Compound; Space group; Case; Method; Result; measured
Hf2TiS4Se2; P3m1; -; HSE06+D3; "lattice parameter a 3.591 angstrom; c-axis length 18.21 angstrom; density 5.640 g/cm^3; average nearest-neighbor distance ⟨d_NN⟩ 2.523 angstrom"; -
In7GaAs4Bi4; Pm; -0.5% uniaxial strain along [010]; r2SCAN; "lattice parameter a 7.822 angstrom; unit cell dimension b 4.482 angstrom; c-axis length 15.03 angstrom; density 6.429 g/cm^3; average nearest-neighbor distance ⟨d_NN⟩ 2.699 angstrom; shortest center-to-vertex distance in the Bi coordination polyhedron 2.729 angstrom"; -
MoZn; I4/mmm; -; r2SCAN; "lattice parameter a 4.462 angstrom; c-axis length 11.93 angstrom; density 9.027 g/cm^3; average nearest-neighbor distance ⟨d_NN⟩ 2.650 angstrom; shortest center-to-vertex distance in the Zn coordination polyhedron 2.652 angstrom; longest Zn–X distance (X = first-shell neighbor) 3.157 angstrom"; -
Rh₂Co₈Ni; C2/m; -; r2SCAN; "lattice parameter a 12.77 angstrom; unit cell dimension b 3.614 angstrom; c-axis length 5.732 angstrom; density 9.663 g/cm^3; average nearest-neighbor distance ⟨d_NN⟩ 2.459 angstrom; β (conventional cell) 107.1 degrees"; -
B20 CoGe; -; -; r2SCAN; "lattice parameter a 4.579 angstrom; density 9.104 g/cm^3; average nearest-neighbor distance ⟨d_NN⟩ 2.356 angstrom; shortest center-to-vertex distance in the Co coordination polyhedron 2.356 angstrom; longest Co–X distance (X = first-shell neighbor) 2.808 angstrom"; "a = 4.637 Å (FeSi type (B20)); CoGe (Ni3Sn4 type, C2/m): density 8.24 g/cm³ (pycnometric)"
V₂Ru₃Ir₃; R3̄m; -; r2SCAN; "lattice parameter a 5.357 angstrom; c-axis length 13.16 angstrom; density 14.96 g/cm^3; average nearest-neighbor distance ⟨d_NN⟩ 2.679 angstrom; shortest center-to-vertex distance in the Ru coordination polyhedron 2.679 angstrom; longest Ru–X distance (X = first-shell neighbor) 2.683 angstrom"; -
K₂CoTe₂; Ibam; ferromagnetic order; PBEsol; "lattice parameter a 7.231 angstrom; unit cell dimension b 13.90 angstrom; c-axis length 6.512 angstrom; density 3.982 g/cm^3; average nearest-neighbor distance ⟨d_NN⟩ 2.910 angstrom"; -
gamma-Ti₃O₅; -; -; r2SCAN; "lattice parameter a 10.10 angstrom; unit cell dimension b 5.041 angstrom; c-axis length 7.212 angstrom; density 4.368 g/cm^3; average nearest-neighbor distance ⟨d_NN⟩ 1.946 angstrom; β (conventional cell) 112.2 degrees"; a = 10.115, b = 5.074, c = 7.182 Å (on the paper's own axes), density 4.35 g/cm³ (γ, monoclinic, X-ray density)
Co₆TiSi₄; P6̄m2; at 8 GPa; r2SCAN; "lattice parameter a 6.385 angstrom; c-axis length 3.433 angstrom; density 7.040 g/cm^3; average nearest-neighbor distance ⟨d_NN⟩ 2.249 angstrom; shortest center-to-vertex distance in the Co coordination polyhedron 2.187 angstrom; longest Co–X distance (X = first-shell neighbor) 2.802 angstrom"; -
LiCa₂RuO₆; I4/m; -; r2SCAN; "lattice parameter a 5.275 angstrom; c-axis length 7.896 angstrom; density 4.296 g/cm^3; average nearest-neighbor distance ⟨d_NN⟩ 1.991 angstrom; shortest center-to-vertex distance in the Ca coordination polyhedron 2.399 angstrom; longest Ca–X distance (X = first-shell neighbor) 2.638 angstrom"; -
Ba₃Mg₆Pt₃Ag₂Au; Fmm2; biaxially strained by -1.5% in the (010) plane; r2SCAN; "lattice parameter a 6.189 angstrom; unit cell dimension b 19.18 angstrom; c-axis length 12.11 angstrom; density 7.188 g/cm^3; average nearest-neighbor distance ⟨d_NN⟩ 2.845 angstrom; shortest center-to-vertex distance in the Au coordination polyhedron 2.790 angstrom"; -
TiRuNi3Al3; Amm2; -0.8% uniaxial strain along [100]; r2SCAN; "lattice parameter a 4.119 angstrom; unit cell dimension b 8.417 angstrom; c-axis length 5.776 angstrom; density 6.732 g/cm^3; average nearest-neighbor distance ⟨d_NN⟩ 2.504 angstrom; shortest center-to-vertex distance in the Ti coordination polyhedron 2.517 angstrom"; -
MnFePt₆Ni; Fmm2; -; PBEsol; "lattice parameter a 3.852 angstrom; unit cell dimension b 11.24 angstrom; c-axis length 11.60 angstrom; density 17.71 g/cm^3; average nearest-neighbor distance ⟨d_NN⟩ 2.587 angstrom"; -
Ta3O8; Pmma; -1.5% uniaxial strain along [010]; r2SCAN; "lattice parameter a 16.88 angstrom; unit cell dimension b 3.825 angstrom; c-axis length 9.057 angstrom; density 7.618 g/cm^3; average nearest-neighbor distance ⟨d_NN⟩ 1.943 angstrom; shortest center-to-vertex distance in the O coordination polyhedron 1.901 angstrom"; Ta3O8 (Pmma): a = 16.702, b = 3.84, c = 8.929 Å (diffraction, on the paper's own axes)
Ba₆SnO₈; Fm3̄m; -; HSE06; "lattice parameter a 10.75 angstrom; density 5.726 g/cm^3; average nearest-neighbor distance ⟨d_NN⟩ 2.438 angstrom; shortest center-to-vertex distance in the Sn coordination polyhedron 2.153 angstrom; longest Sn–X distance (X = first-shell neighbor) 2.153 angstrom"; -
Ca₂LaInS₄; P2/m; -; r2SCAN; "lattice parameter a 7.131 angstrom; unit cell dimension b 4.159 angstrom; c-axis length 7.292 angstrom; density 3.741 g/cm^3; average nearest-neighbor distance ⟨d_NN⟩ 2.876 angstrom; β (conventional cell) 108.5 degrees"; -